First-principles data

Experiment gives ScS (Fm-3m) a volume of 17.23 Å³/atom (diffraction). PBEsol gives rock-salt ScS (Fm-3m, no. 225) a volume of 17.1 Å³/atom.
PBEsol+DMFT predicts that Ag2MnSnS4 (I-42m, no. 121) has a largest screened d-shell local moment in the paramagnetic phase of 4.766 Bohr magnetons and a largest instantaneous d-shell moment m_inst of 4.792 Bohr magnetons.